First-principles data

According to DFT-PBEsol, Rh1 Si2 (Fm3̄m) (on the lattice of RhGe2) has a DOS near EF (about ±0.2 eV) of 0.374 states/eV per atom, a Fermi velocity averaged over the Fermi surface of 7.523 10⁵ m/s, a Voigt–Reuss–Hill shear modulus of 23.39 GPa, a VRH-averaged elastic modulus E of 64.82 GPa, an elastic constant C11 of 113.2 GPa and an elastic constant C12 of 84.81 GPa.
At the DFT-r2SCAN level, Mo1 Pt8 V1 (P4/m) shows a DOS near EF (about ±0.2 eV) of 1.043 states/eV per atom, a Voigt–Reuss–Hill shear modulus of 106.4 GPa, a VRH-averaged elastic modulus E of 283.0 GPa, an elastic constant C11 of 404.1 GPa, an elastic constant C12 of 195.9 GPa and an elastic constant C13 of 226.9 GPa.
According to DFT-PBEsol, Bi1 Hg2 In1 Sr1 (C2/m) (-1% biaxial strain in the (010) plane) (remark: doubtful) has a DOS near EF (about ±0.2 eV) of 0.236 states/eV per atom.
According to DFT-r2SCAN, Nb2PtNi (P21/m) (on the lattice of Hf2PtNi) has a DOS near EF (about ±0.2 eV) of 1.061 states/eV per atom.
At the DFT (LDA) level, FeTi2Si2 (C2/m) shows a DOS near EF (about ±0.2 eV) of 0.542 states/eV per atom.
At the DFT-PBEsol level, Na1 O4 U1 (R3̄m) (+2.4% biaxial strain in the (0001) plane) shows a DOS near EF (about ±0.2 eV) of 0.430 states/eV per atom, a total energy per atom referenced to zero strain of 13.70 meV per atom and a mean in-plane normal stress in the tension-positive convention of 6.500 GPa.
According to DFT (LDA), η-AuSn4 (Ccce) (+3% uniaxial strain along [010], other dimensions held) has a DOS near EF (about ±0.2 eV) of 0.441 states/eV per atom.
According to BEEF-vdW, Al2 Co3 Ni1 Pt1 Ti3 (Cm) has a DOS near EF (about ±0.2 eV) of 0.790 states/eV per atom, a DOS spin polarization near EF of 0.08 % and a maximum atom-resolved spin moment of 0.970 μ_B.
At the DFT-r2SCAN level, C2 N3 Si3 W2 (R3m) (at 16 GPa) shows a DOS near EF (about ±0.2 eV) of 0.173 states/eV per atom.
According to SOGGA, Ag1 As2 Ca1 (P4/nmm) has a DOS near EF (about ±0.2 eV) of 0.578 states/eV per atom.
According to SCAN, Co3 Ni3 W2 (R32) has a DOS near EF (about ±0.2 eV) of 0.631 states/eV per atom.
At the optPBE-vdW level, Mn₂AlB₂ MAB phase (Cmmm) (-2.4% biaxial strain in the (100) plane) shows a DOS near EF (about ±0.2 eV) of 0.545 states/eV per atom, a DOS spin polarization near EF of 8.99 %, a maximum atom-resolved spin moment of 0.223 μ_B, a total energy per atom referenced to zero strain of 16.29 meV per atom and a mean in-plane normal stress in the tension-positive convention of -12.20 GPa. Experiment gives unstrained Mn2AlB2 (Cmmm) an ordered moment of 0.71 μB (for Mn, 1.6 K, neutron powder diffraction).
At the DFT-r2SCAN level, Cr1 Hf5 (Cmmm) (on the lattice of Ti5Cr) shows a DOS near EF (about ±0.2 eV) of 0.927 states/eV per atom.
According to DFT (LDA), P2 Sc1 Ti1 (R3̄m) has a DOS near EF (about ±0.2 eV) of 0.495 states/eV per atom and a Fermi velocity averaged over the Fermi surface of 4.443 10⁵ m/s.
At the DFT-PBEsol level, L12 TiPt3 (Pm-3m) (+1% uniaxial strain along [001], other dimensions held) (remark: doubtful) shows a DOS near EF (about ±0.2 eV) of 0.457 states/eV per atom and a Fermi velocity averaged over the Fermi surface of 2.431 10⁵ m/s.
According to DFT-HSE06, Al2 Co5 V1 (R3̄m) (remark: doubtful: the run may have ended in a false, metastable or unconverged electronic or spin state) has a DOS near EF (about ±0.2 eV) of 0.295 states/eV per atom, a DOS spin polarization near EF of 14.62 % and a maximum atom-resolved spin moment of 1.608 μ_B.
According to vdW-DF-cx+SOC, PuSe (Pm-3m) has a DOS near EF (about ±0.2 eV) of 1.877 states/eV per atom, a maximum atom-resolved spin moment of 5.211 μ_B and a maximum absolute site-resolved orbital moment m_orb of 2.178 μ_B.
At the BEEF-vdW level, Y4AuZn (P4/mmm) (+1.2% biaxial strain in the (001) plane) shows a DOS near EF (about ±0.2 eV) of 1.614 states/eV per atom, a total energy per atom referenced to zero strain of 2.035 meV per atom and a mean in-plane normal stress in the tension-positive convention of 0.874 GPa.
According to DFT-r2SCAN, Au1 Cu2 Mg1 (I4̄m2) has a DOS near EF (about ±0.2 eV) of 0.290 states/eV per atom and a Fermi velocity averaged over the Fermi surface of 11.27 10⁵ m/s.
According to DFT-HSE06, C1 Pb1 Si1 Sn1 (Pmm2) (remark: doubtful) has a DOS near EF (about ±0.2 eV) of 0.233 states/eV per atom.
At the DFT-PBEsol level, Cs1 F6 Ir1 (R3̄m) (remark: doubtful: the average over energy may be far from the value at the Fermi level itself, and can even change the other way) shows a DOS near EF (about ±0.2 eV) of 0.969 states/eV per atom.
According to DFT (LDA), β-MnB (+1.5% biaxial strain in the (010) plane) has a DOS near EF (about ±0.2 eV) of 0.754 states/eV per atom, a DOS spin polarization near EF of 38.88 % and a maximum atom-resolved spin moment of 1.804 μ_B.
According to DFT (LDA), L12 Fe₃Pt has a DOS near EF (about ±0.2 eV) of 1.306 states/eV per atom, a Fermi velocity averaged over the Fermi surface of 2.890 10⁵ m/s, a DOS spin polarization near EF of -35.38 % and a maximum atom-resolved spin moment of 2.604 μ_B. As measured, Fe3Pt (Pm-3m) has an ordered moment of 2.7 μB (Cu3Au type, for Fe, 4.2 K, atomically ordered).
According to DFT-PBEsol, Cu4 Hg5 Mn1 (P4/mmm) (-2.4% biaxial strain in the (001) plane) has a DOS near EF (about ±0.2 eV) of 0.399 states/eV per atom, a DOS spin polarization near EF of -24.30 %, a maximum atom-resolved spin moment of 3.598 μ_B and a mean in-plane normal stress in the tension-positive convention of -1.509 GPa.